{"formula": "palmierite-type strontium orthovanadate", "case": "+2% isotropic strain within the (10-10) plane", "xc": "MACE-MPA-0 (machine-learned potential)", "volume per atom [Å³ per atom]": 15.0, "measured": "unstrained Sr3V2O8 (R-3m): volume = 14.10 Å³/atom (diffraction)"}
{"formula": "Hf2ZrVN4", "sg": "Pmmm", "case": "P = 9 GPa", "xc": "GGA-PBEsol", "remark": "doubtful: the cells may be in different spin or electronic states, so their differences needn't come from the stated change", "mean density of states in a window of roughly ±0.2 eV centred on E_F [states/eV per atom]": 0.444, "largest single-site spin moment (m_max) [Bohr magnetons]": 0.780}
{"formula": "BaCa2Sc4O9", "sg": "R-3m", "xc": "GGA-PBEsol", "theoretical energy band gap [eV]": 2.48}
{"formula": "Co5NiCu", "sg": "I4mm", "xc": "PET-OMat-S (machine-learned potential)", "volume per atom [Å³ per atom]": 11.0}
{"formula": "PZO", "sg": "P2_1/m", "case": "uniaxially strained by -2.4% along [010]", "xc": "r²SCAN", "remark": "doubtful", "directionally averaged hole effective mass (harmonic mean) [m0]": 2.446}
{"formula": "Ge5STe4", "sg": "R-3m", "xc": "HSE", "theoretical energy band gap [eV]": 0.44}
{"formula": "Zn2PN3", "sg": "Cmce", "xc": "optPBE-vdW", "m_e* [m0]": 0.30}
{"formula": "MoCo2Al", "sg": "Fm-3m", "case": "udud magnetic order", "xc": "GGA-PBEsol", "remark": "doubtful", "mean density of states in a window of roughly ±0.4 eV centred on E_F [states/eV per atom]": 1.107}
{"formula": "Tl2MnSiS4", "sg": "I-42m", "xc": "r²SCAN", "magnetization M [μ_B/atom]": 0.00}
{"formula": "Zn3PrBi2", "sg": "P-3m1", "case": "+3.6% equibiaxial strain in (0001), other strain components zero", "xc": "SOGGA", "magnetization M [μ_B/atom]": 0.42}
{"formula": "Rh3Au", "sg": "Cmmm", "xc": "r²SCAN", "crystallographic density D_x [g/cm^3]": 14.30, "⟨d_NN⟩ [Å]": 2.743, "unit cell dimension a [Å]": 5.512, "cell length b [Å]": 7.714, "lattice constant c [Å]": 2.761, "average distance from the Rh site to its 12 nearest neighbors [Å]": 2.748}
{"formula": "C14H10In2Cl4O4", "sg": "P-1", "case": "fixed C14H10Al2Cl4O4 cell", "xc": "DD-RSH-CAM+SOC", "theoretical minimum direct band gap [eV]": 5.861}
{"formula": "CsK2AsO4", "sg": "I-42m", "case": "uniaxially strained by +1% along [110]", "xc": "GGA-PBEsol", "theoretical energy band gap [eV]": 3.51}
{"formula": "Ca2MgMoO6", "sg": "C2/m", "xc": "PET-OMat-S (machine-learned potential)", "bulk modulus B_0 [GPa]": 131}
{"formula": "TiMo7", "sg": "Cmmm", "xc": "r²SCAN", "volume per atom [Å³ per atom]": 15.7}
{"formula": "Cd3Zn3SSe5", "sg": "Cm", "xc": "r²SCAN", "m_e* [m0]": 0.12}
{"formula": "Hf2Sn3Te10", "sg": "P-3m1", "case": "+1% isotropic strain within the (0001) plane", "xc": "rev-vdW-DF2", "mean density of states in a window of roughly ±0.4 eV centred on E_F [states/eV per atom]": 0.455, "total energy per atom referenced to zero strain [meV/atom]": 0.959, "mean in-plane stress (negative in compression) [GPa]": 0.594}
{"formula": "Hf2CdC", "sg": "Cmcm", "xc": "r²SCAN", "formation enthalpy [eV/atom]": -0.70}
{"formula": "V2Re2Mo3", "sg": "C2/m", "xc": "SCAN+rVV10", "formation enthalpy [eV/atom]": -0.21}
{"formula": "AgTe2O5", "sg": "C2/c", "xc": "rev-vdW-DF2", "mean density of states in a window of roughly ±0.4 eV centred on E_F [states/eV per atom]": 0.249}
{"formula": "Pd4AuNiSn4", "sg": "Pm", "xc": "LDA", "remark": "doubtful", "mean density of states in a window of roughly ±0.2 eV centred on E_F [states/eV per atom]": 0.453}
{"formula": "Ag2AlGaS4", "sg": "I-4", "xc": "r²SCAN", "theoretical energy band gap [eV]": 2.03}
{"formula": "tin monosulfide", "sg": "P2_1/m", "case": "-1% isotropic strain within the (001) plane", "xc": "rev-vdW-DF2", "remark": "doubtful: the gap is so narrow that the bands may be crossed or inverted", "theoretical minimum direct band gap [eV]": 0.877, "measured": "unstrained SnS (orthorhombic, Pnma): smallest direct gap = 1.3 eV"}
{"formula": "Mo4Rh3Ni3", "sg": "P3m1", "xc": "GGA-PBEsol", "mean density of states in a window of roughly ±0.2 eV centred on E_F [states/eV per atom]": 1.377, "near-E_F spin polarization [%]": -4.03, "largest single-site spin moment (m_max) [Bohr magnetons]": 0.224}